DFT results

tetragonal Ta4NiSi [P4/mcc] by GGA-PBE → heat of formation -0.41 eV/atom
wurtzite CdTe [P63mc] by GGA-PBE → C13 22.40 GPa, C33 61.86 GPa, C44 11.01 GPa, isotropic Poisson ratio (VRH) 0.335, longitudinal sound speed in the polycrystalline material 3.085 km/s, polycrystalline transverse sound velocity 1.538 km/s; vs experiment: CdTe (zincblende, F-43m): Poisson's ratio 0.41, longitudinal speed of sound 3.35 km/s, transverse speed of sound 1.7 km/s (300 K)
layered LiCoO2 [R-3m] by GGA-PBE → cell volume per atom 8.2 Å^3/atom; vs experiment: volume 8.06 Å³/atom (diffraction)
trigonal In3GaSe4 [P3m1] by PET-OMAD-S+D3(BJ) (machine-learned potential) (remark: without LO-TO splitting) → maximum zone-center phonon frequency (no LO-TO splitting) 261 cm^-1
Ni6Sn2BiSb [Pmm2] by r²SCAN → cell volume per atom 15.8 Å^3/atom
KLiSe [P4/nmm] by PBE+D4 → cell volume per atom 24.1 Å^3/atom; vs experiment: volume 24.62 Å³/atom (diffraction)
rhombohedral Ni2HfTiO6 [R3], under biaxial strain of +1.6% in the (0001) plane, other dimensions fixed by GGA-PBEsol → net magnetic moment μ 0.40 Bohr magnetons per atom
orthorhombic Si2SnGeO8 [Cmm2] by HSE06@PBE → theoretical band gap E_g 4.35 eV
hexagonal In2GaAlS6 [P-6m2] by r²SCAN (remark: without LO-TO splitting) → maximum zone-center phonon frequency (no LO-TO splitting) 446 cm^-1
tetragonal KNa2PS4 [I-42m] by DFT-LDA → hole effective mass m_h* harmonically averaged over directions 1.257 m₀, C11 62.95 GPa, C12 20.65 GPa, C13 17.89 GPa, C33 36.69 GPa
Sn2SSe [Pmn21] by rVV10 → cell volume per atom 27.4 Å^3/atom
trigonal Bi3TeSe2 [P-3m1], under biaxial strain of +3% in the (0001) plane, other dimensions fixed by DFT-LDA → theoretical band gap E_g 0.00 eV
delafossite CuAlO2 [R-3m], +1.6% biaxial strain in the (0001) plane by GW (G0W0 from PBE) → theoretical band gap E_g 3.19 eV
InGaP2 [Cm] by r²SCAN (remark: doubtful: it includes the strain energy of another functional's geometry) → configurational energy (P3m1 ordering taken as zero) -8.537 meV/atom
orthorhombic WMoN2 [Pmm2] by SevenNet-0 (machine-learned potential) → heat of formation -0.32 eV/atom
rhombohedral Cs4GaNbCl12 [R-3m] by HSE03 → theoretical direct band gap 1.551 eV
rhombohedral RhCo [R-3m], under 4.5 GPa by GGA-PBE → net magnetic moment μ 1.04 Bohr magnetons per atom
tetragonal BaCaTi2O6 [P4/mmm], under 8 GPa by GGA-PBEsol → conduction-band effective mass 0.53 m₀
ZrS2, sheet by DFT-LDA → theoretical direct band gap 1.065 eV
trigonal Pb3SeTe2 [P-3m1] by DFT-LDA → theoretical direct band gap 0.581 eV
rosiaite-type NiSb2O6 [P-31m] by r2SCAN+rVV10 → net magnetic moment μ 0.22 Bohr magnetons per atom
orthorhombic PtNi3Si4 [Amm2] by GGA-PBE → DOS near E_F (about ±0.2 eV) 0.269 states/eV per atom
hexagonal KSr2AsI2 [P-6m2], at the lattice parameters of RbSr2AsI2 by PET-OMAD-S (machine-learned potential) → lowest zone-centre optic mode frequency (negative when imaginary) 43.83 cm^-1
monoclinic TaNb3Se8 [P2/m], -1.5% strain applied along the [100] axis by GGA-PBE → DOS near E_F (about ±0.4 eV) 0.648 states/eV per atom
orthorhombic ZrGe3O8 [Pmmm] by HSE06@PBE → theoretical direct band gap 2.962 eV
orthorhombic BaSrZn2O2S2 [Amm2] by PBE+D3(BJ) → theoretical direct band gap 2.494 eV
sarcopside-type Ni3P2O8, under 3 GPa by GGA-PBEsol → cell volume per atom 10.1 Å^3/atom; vs experiment: Ni3P2O8 (P21/c) at ambient pressure: volume 10.65 Å³/atom (diffraction)
cubic CsBr (cesium bromide) [Pm-3m], at the lattice parameters of TlBr by WC → conduction-band effective mass 0.45 m₀
bismuth-V, under 0.5 GPa by WC → K_0 63 GPa; vs experiment: Bi (R-3m) at ambient pressure: bulk modulus 31.5 GPa (298 K, isothermal)
cubic Sc2Sn2O7 [Fd-3m] by MACE-MPA-0 (machine-learned potential) → K_0 204 GPa
rhombohedral MnO (manganese monoxide) [R-3m], -1.5% (0001) biaxial strain by PET-OMat-S (machine-learned potential) → cell volume per atom 11.3 Å^3/atom; vs experiment: unstrained MnO (Fm-3m): volume 10.98 Å³/atom (diffraction)
rhombohedral Mn2Ir4HgGe [R-3m], at the lattice parameters of Mn2Co4HgGe by r²SCAN → net magnetic moment μ 1.02 Bohr magnetons per atom